Computed values

Calculations on tetragonal scheelite BiVO4 (I41/a) (-1.5% uniaxial strain along [110]) with PBEsol yield a c of 11.63 Å, a mass density of 7.151 g/cm³, an average nearest-neighbor distance of 1.837 Å, a min. Bi–1NN distance of 2.396 Å, a longest Bi–X distance (X = first-shell neighbor) of 2.465 Å and a mean ε_trans of 0.521 %. In experiments on unstrained BiVO4 (pucherite, Pbcn), the density is 6.57 g/cm³. In experiments on unstrained BiVO4 (tetragonal scheelite type, I41/a), a = 5.147, c = 11.722 Å. Calculations on FeCo7 (P4/mmm) with PET-OMat-S (machine-learned potential) yield a formation energy per atom of 0.01 eV atom⁻¹. With SevenNet-0 (machine-learned potential), we obtain for a nanosheet of vanadium disulfide (uniaxial ΔL/L_0 = +0.75% along the in-plane direction orthogonal to a shortest lattice vector) (remark: without LO-TO splitting) a highest-frequency Γ mode without LO–TO splitting of 345 cm-1. With EAM (force field), we obtain for Ni6PtFe (#225) (-3% strain applied along the [111] axis) an energy difference ΔE with respect to the unstrained lattice of 9.549 meV/atom and a σ (uniaxial, tension positive) of -9.193 GPa. With PBEsol, we obtain for BeCd3Se3Te (#156) an average electron effective mass of 0.09 m0. With LDA, we obtain for Ni6Pt (#12) (antiferromagnetic order between adjacent (010) planes) a mass density of 12.02 g/cm³ and an average nearest-neighbor distance of 2.415 Å. With LDA, we obtain for TiScN2 (#123) a Debye temperature from elastic wave velocities of 961.8 K. With SevenNet-0 (machine-learned potential), we obtain for NaCaO2 (#123) a mean atomic volume of 14.0 Å3/atom. Calculations on filled skutterudite Ru4GdP12 with PBE+U yield a unit-cell edge length a of 8.081 Å. In the lab, Ru4GdP12 (Im-3) shows a = 8.037 Å (powder XRD). Calculations on Sn2Ni2Cu3Ag (#25) (-0.75% strain applied along the [100] axis) with PET-OMat-S (machine-learned potential) yield a mean atomic volume of 14.7 Å3/atom. With GW (G0W0@PBE), we obtain for Ge4SSeTe2 (Pm) a calculated E_g (direct) of 0.751 eV. Calculations on sodium thiophosphate (#121) with PBE yield a calculated E_g (direct) of 2.872 eV. Measurements on Na3PS4 (P-421c) find a band gap of 4.05 eV (powder, UV-vis diffuse reflectance). With PBE, we obtain for W2GeSiO8 (Cmmm) a DOS near E_F (about ±0.4 eV) of 0.121 states/eV per atom. Calculations on W2NbTaAs8 (#8) with PET-MAD-S 1.6 (machine-learned potential) yield a lowest optical-branch frequency at the BZ center (negative for an imaginary mode) of 70.69 cm-1. Calculations on VO2Br (#123) (same cell size and shape as TaO2Br) with PBEsol yield a DOS near E_F (about ±0.2 eV) of 0.354 states/eV per atom, a mean carrier speed at the Fermi energy of 2.560 10⁵ m/s and a largest atomic spin magnetic moment of 0.000 μB. With PBE+D3(BJ), we obtain for PtHfSSe3 (#156) (applied [11-20]–[0001] shear of +3%) an average nearest-neighbor distance of 2.548 Å, a min. Se–1NN distance of 2.505 Å and a longest Se–X distance (X = first-shell neighbor) of 2.683 Å. With PBEsol, we obtain for wurtzite InN (P63mc) (-1.5% biaxial strain in the (11-20) plane) a mean atomic volume of 15.3 Å3/atom. When unstrained InN (P63mc) is measured, the volume is 15.39 Å³/atom (diffraction). With r2SCAN, we obtain for iridium oxide (#136) (under biaxial strain of +2% in the (110) plane) a DOS near E_F (about ±0.2 eV) of 0.513 states/eV per atom, an energy difference ΔE with respect to the unstrained lattice of 18.26 meV/atom and a mean in-plane stress (negative in compression) of 13.29 GPa. Calculations on BeZn3S4 (P3m1) (-2% biaxial strain in the (11-20) plane) with PBEsol yield an average electron effective mass of 0.21 m0. With MACE-MPA-0 (machine-learned potential), we obtain for TaNb2CN2 (P-6m2) a bulk modulus B of 327 GPa. With PBE0@PBE, we obtain for SnZrPb2O6 (#160) (under biaxial strain of -0.8% in the (0001) plane) (remark: doubtful: the step to a band edge, which was taken from another method's bands, may not hold here) a calculated VBM–CBM gap of 5.09 eV. Calculations on NbTiN2 (#187) with MACE-MPA-0 (machine-learned potential) yield a formation energy per atom of -1.28 eV atom⁻¹. Calculations on SnZrGe3SiN8 (#6) with PBE yield an average distance from the Zr site to its 4 nearest neighbors of 2.025 Å. With PBE+D3(BJ), we obtain for SnSTe (#11) (under biaxial strain of +2% in the (010) plane) a longest Sn–X distance (X = first-shell neighbor) of 2.982 Å and an ε_zz (z normal to the (010) plane) of -1.458 %.